- Mg3CdIr4Rh4Al4 (space group P-43m): LDA (remark: doubtful) density of states within about 0.4 eV of the Fermi level 0.365 states/eV per atom
- MnFeCd (space group Pnma): N12 density of states within about 0.4 eV of the Fermi level 1.051 states/eV per atom, spin polarisation near the Fermi level -32.46 %, largest spin moment on one atom 3.020 μB
- FeNi2Co9N3 (space group P-3m1): PBEsol density of states within about 0.4 eV of the Fermi level 1.126 states/eV per atom, spin polarisation near the Fermi level -59.95 %, largest spin moment on one atom 3.008 μB
- W5S6 (space group P-31c), on the lattice of Cr5S6: PBEsol density of states within about 0.4 eV of the Fermi level 0.719 states/eV per atom
- AgSn2InTe4 (space group Imma), Imma order with 62% unlike pairs: r2SCAN density of states within about 0.4 eV of the Fermi level 0.395 states/eV per atom, energy relative to the P2/m order 24.02 meV/atom
- Fe6Cu3PdNi2 (space group P4/mmm), -0.75% biaxial strain in the (001) plane: HISS density of states within about 0.4 eV of the Fermi level 0.355 states/eV per atom, spin polarisation near the Fermi level -43.14 %, largest spin moment on one atom 3.283 μB
- Ta3WAl12 (space group Immm), +3% biaxial strain in the (001) plane, other dimensions held: r2SCAN density of states within about 0.4 eV of the Fermi level 0.276 states/eV per atom, energy relative to the unstrained cell 30.79 meV/atom, mean in-plane stress, positive in tension 9.926 GPa
- Mn2Ga5 (space group P4/mbm), biaxially strained by -3% in the (001) plane: PBEsol density of states within about 0.4 eV of the Fermi level 0.475 states/eV per atom, spin polarisation near the Fermi level -24.45 %, largest spin moment on one atom 2.041 μB, mean in-plane stress, positive in tension -10.16 GPa; vs observed: unstrained Mn2Ga5 (P4/mbm): ordered moment 1.777 μB (for Mn, neutron diffraction)
- Fe2TlTe3 (space group Cmcm), all spins aligned parallel: AM05 density of states within about 0.4 eV of the Fermi level 0.808 states/eV per atom, spin polarisation near the Fermi level -6.40 %, largest spin moment on one atom 1.733 μB
- W2Ir3Ru3 (space group P-3m1): vdW-DF-C09 density of states within about 0.4 eV of the Fermi level 0.584 states/eV per atom
- V6MnCo (space group Cmmm), P4/mmm configuration: SOGGA density of states within about 0.4 eV of the Fermi level 0.904 states/eV per atom
- Ni3Pt5Si4 (space group C2): r2SCAN density of states within about 0.4 eV of the Fermi level 0.369 states/eV per atom, energy relative to the I-42m order with 75% unlike pairs 22.05 meV/atom
- Y4Ir7Pb6 (space group Im-3m), -0.5% uniaxial strain along [001]: HSE06 density of states within about 0.4 eV of the Fermi level 0.295 states/eV per atom, energy relative to the unstrained cell 0.343 meV/atom, uniaxial stress, positive in tension -1.083 GPa
- NbRhPtPd (space group P4mm), lattice parameters set to CrRhPtPd values: r2SCAN density of states within about 0.4 eV of the Fermi level 0.756 states/eV per atom
- Cu2GaBSe4 (space group Ama2): r2SCAN density of states within about 0.4 eV of the Fermi level 0.088 states/eV per atom
- Mg2In3MnS8 (space group R-3m), pressure: 1.5 GPa: r2SCAN density of states within about 0.4 eV of the Fermi level 0.143 states/eV per atom, spin polarisation near the Fermi level 99.77 %, largest spin moment on one atom 3.952 μB
- CoPt2Ni3Si6 (space group P4mm), [110] axis strained uniaxially by -1%: PBEsol density of states within about 0.4 eV of the Fermi level 0.296 states/eV per atom, energy relative to the unstrained cell 1.164 meV/atom, uniaxial stress, positive in tension -3.014 GPa
- VNiSi (space group Pnma): LDA density of states within about 0.4 eV of the Fermi level 0.798 states/eV per atom
- ScAu4As2 (space group P42/mnm): optPBE-vdW density of states within about 0.4 eV of the Fermi level 0.428 states/eV per atom
- Pt5S2Se4Te4 (space group P3m1): HSE06+D3(BJ) density of states within about 0.4 eV of the Fermi level 0.234 states/eV per atom
- TaTiAl10 (space group R-3), biaxially strained by -1.5% in the (11-20) plane: LAK density of states within about 0.4 eV of the Fermi level 0.394 states/eV per atom
- CuNiO2 (space group Pmmm): PBEsol density of states within about 0.4 eV of the Fermi level 0.555 states/eV per atom
- Ca2AgAuAs2 (space group P-6m2): MS1 density of states within about 0.4 eV of the Fermi level 0.089 states/eV per atom
- TaNbW2Co8 (space group P3m1), uniaxial ε_[1-100] = -4.5%, ε⊥ = 0: r2SCAN density of states within about 0.4 eV of the Fermi level 1.313 states/eV per atom, energy relative to the unstrained cell 42.41 meV/atom, uniaxial stress, positive in tension -26.28 GPa